Computed values

Mn2FeZn (#123)
functional: DFT (LDA)
density of states within about 0.2 eV of the Fermi energy: 0.972 states/eV per atom
mean carrier speed at the Fermi energy: 1.676 10⁵ m/s
near-EF spin polarization: 35.92 %
maximum local spin moment: 2.594 Bohr magnetons

Y4Te3Se2S2 (#5)
functional: DFT-HSE06
calculated energy band gap: 2.21 eV

NbVW (#107)
functional: DFT-HSE06
C44: -33.23 GPa

Ge7STe6 (#166)
functional: SevenNet-0 (machine-learned potential)
wavenumber of the lowest-lying optical phonon at the Brillouin zone centre (negative if imaginary): -128.7 cm-1

RbPtO6I (#149)
functional: SevenNet-0 (machine-learned potential)
wavenumber of the lowest-lying optical phonon at the Brillouin zone centre (negative if imaginary): 61.60 cm-1

Ru2Si3 (#194)
functional: DFT-r2SCAN
wavenumber of the lowest-lying optical phonon at the Brillouin zone centre (negative if imaginary): 91.05 cm-1

ordered PbS0.5Se0.5 (#12), -3% (001) biaxial strain, out-of-plane dimension fixed
functional: DFT-HSE06
calculated minimum direct energy gap: 0.574 eV
experiment: unstrained PbS0.5Se0.5 (alloy, Fm-3m): band gap = 0.33 eV (300 K)

Zn2Hg4Se3S3 (P1)
functional: HISS+SOC
volume per atom: 24.7 Å³/atom

Al2NP (#31), -1.5% isotropic strain within the (001) plane
functional: PBEsol on HSE06 bands + SOC
isotropic average of the electron mobility at T = 300 K: 494.2 cm² V⁻¹ s⁻¹
average electron mobility μe parallel to the strain plane at 300 K: 505.8 cm² V⁻¹ s⁻¹
mobility of electrons along the normal to the strained plane at T = 300 K: 470.9 cm² V⁻¹ s⁻¹
hole mobility μh at 300 K (averaged over directions): 111.7 cm² V⁻¹ s⁻¹
average μh in the strain plane at 300 K: 129.5 cm² V⁻¹ s⁻¹
μh,⊥ (⊥ to strained plane, T = 300 K): 76.22 cm² V⁻¹ s⁻¹

Sc2MoGa3 (#166)
functional: DFT-PBEsol
volume per atom: 17.2 Å³/atom

Ge2BiInTe5 (#8)
functional: DFT-HSE06
ΔEf: -0.15 eV per atom

SrCaAgAs (#216)
functional: AM05
calculated energy band gap: 0.00 eV

TlScF6 (#148), pressurized to 15 GPa
functional: DFT-r2SCAN
volume per atom: 11.8 Å³/atom

AuBS2 (#122)
functional: DFT (LDA)
hole effective mass (harmonic mean over directions): 0.582 mₑ

Zr2AuB2 (#65)
functional: DFT-PBEsol
polycrystalline longitudinal sound velocity: 5.362 km/s
transverse sound velocity vt of the polycrystalline aggregate: 2.811 km/s
Debye characteristic temperature from elastic data: 389.2 K

Zr2SSeTe2 (#156), ε_[11-20] = -1%, uniaxial
functional: r2SCAN+D3(BJ)
remark: without LO-TO splitting
highest-frequency Γ mode without LO–TO splitting: 293 cm-1